Computed values

Task: estimate the PBEsol result for Y3In2Al3N8 in Cm (-1.6% (001) biaxial strain) (remark: doubtful).
Answer: electron effective mass 0.50 m₀

Measurements on AuIn2 (Fm-3m) find a volume of 22.91 Å³/atom (diffraction).
Q: What does PET-OMat-S (machine-learned potential) give for AuIn2 in Fm-3m?
A: The average volume per atom is 24.5 Å3/atom.

Experiment gives NiO (bunsenite, Fm-3m) a density of 6.7 g/cm³ (synthetic).
Task: estimate the PBEsol result for NiO in P42/mmc.
Answer: cell length a 2.782 Å, c-axis lattice parameter 4.961 Å, crystal density 6.459 g/cm^3 and mean nearest-neighbor separation 1.864 Å

Q: What does PET-OMat-S (machine-learned potential) give for GeSiN2O in P21 (+1.2% (001) biaxial strain)?
A: The average volume per atom is 13.4 Å3/atom.

Task: estimate the Tersoff (force field) result for ordered Ge0.25Si0.75 in P-4m2 (+1.2% (100) biaxial strain).
Answer: average volume per atom 21.0 Å3/atom

Task: estimate the PBE result for MnCoPd3Ni3 in P4mm (+2% [001] uniaxial strain).
Answer: magnetization M 1.04 μ_B/atom

In the lab, unstrained ZnTe (F-43m) shows an electronic permittivity of 7.28.
Q: What does PBE give for wurtzite ZnTe in P63mc (+0.8% (0001) biaxial strain) (remark: doubtful)?
A: The average electronic part of the relative permittivity is 8.841.

Task: estimate the rev-vdW-DF2 result for GeScSb3Te7 in P3m1.
Answer: ΔH_f -0.35 eV atom⁻¹

Task: estimate the LDA result for fluorite-type NiSi2.
Answer: average DOS within approximately ±0.2 eV of the Fermi level 0.295 states/eV per atom and Fermi velocity averaged over the Fermi surface 6.779 10⁵ m/s

Q: What does PBE give for Zr6MnTe2 in P-62m (-3% (10-10) biaxial strain)?
A: The c-axis lattice parameter is 3.528 Å, the crystal density is 7.635 g/cm^3, the mean nearest-neighbor separation is 2.784 Å, the shortest Zr–X distance (X in the first shell) is 2.588 Å, the first-shell Zr bond distance (max.) is 3.528 Å and the perpendicular strain ε_⊥ along the (10-10) normal is 2.895 %.

Task: estimate the HSE06 result for a sheet of GaTeCl.
Answer: valence band maximum below the vacuum level 7.18 eV

Q: What does SCAN give for Fe7Ru in P-6m2 (remark: doubtful: a missing or small moment may come from starting with too little spin, or none)?
A: The ΔH_f is 0.46 eV atom⁻¹.

Task: estimate the LDA result for IrNiSi in F-43m (on the lattice of CoNiSi).
Answer: Fermi velocity averaged over the Fermi surface 4.526 10⁵ m/s, stiffness matrix element C11 423.5 GPa, stiffness matrix element C12 382.9 GPa and stiffness matrix element C44 -42.39 GPa

Experimentally, FePt3 (Pm-3m) has a volume of 14.42 Å³/atom (diffraction).
Q: What does revPBE give for L12 FePt3 in Pm-3m (remark: not the ground state)?
A: The average volume per atom is 15.1 Å3/atom.

Q: What does AM05 give for Mg2SnZnO4 in I4mm?
A: The electron effective mass is 0.31 m₀.

Q: What does PET-MAD-S 1.6+D3(BJ) (machine-learned potential) give for Ga2SeS in R3m?
A: The average volume per atom is 22.8 Å3/atom.

Q: What does PBEsol give for ordered RuGe0.5Si0.5 in P4/mmm (+2% (110) biaxial strain, out-of-plane dimension fixed)?
A: The average DOS within approximately ±0.2 eV of the Fermi level is 0.184 states/eV per atom, the strain-induced change in total energy is 17.08 meV/atom and the half-trace of the in-plane stress tensor (compression negative) is 10.14 GPa.

Q: What does AM05 give for ordered Ca0.5Sr0.5TiO3 in P4/mmm (remark: doubtful: it includes the strain energy of another functional's geometry)?
A: The ΔH_f is -3.11 eV atom⁻¹.

Task: estimate the r²SCAN result for NaHSeO4 in P21/c (+2.4% uniaxial deformation along [001], cell otherwise fixed).
Answer: mean nearest-neighbor separation 1.559 Å, shortest O–X distance (X in the first shell) 1.006 Å and first-shell O bond distance (max.) 1.658 Å

Task: estimate the r2SCAN+rVV10 result for ordered W0.5Mo0.5O3 in Pmn21 (+2% (010) biaxial strain).
Answer: harmonic mean of the directional hole effective masses 1.899 m₀, strain-induced change in total energy 8.665 meV/atom and half-trace of the in-plane stress tensor (compression negative) 5.547 GPa

When unstrained AlSb (F-43m) is measured, the volume is 28.86 Å³/atom (diffraction).
Task: estimate the LDA result for wurtzite AlSb in P63mc (-1.5% biaxial strain in the (0001) plane).
Answer: average volume per atom 27.7 Å3/atom

Q: What does PBEsol give for Ga3PAs2 in P3m1?
A: The arithmetic mean of the Voigt and Reuss shear moduli is 46.51 GPa, the Young's modulus (Voigt–Reuss–Hill average) is 115.5 GPa, the stiffness matrix element C11 is 144.5 GPa, the stiffness matrix element C12 is 44.25 GPa and the stiffness matrix element C13 is 34.73 GPa.

Task: estimate the HSE03+SOC result for MgSnO2 in P4mm (under 2 GPa).
Answer: calculated lowest direct band-gap energy E_dir 2.489 eV

Task: estimate the PBEsol result for CoNiCu in Imm2 (+2.4% shear strain between [010] and [100]).
Answer: mean nearest-neighbor separation 2.440 Å, shortest Cu–X distance (X in the first shell) 2.449 Å and first-shell Cu bond distance (max.) 2.509 Å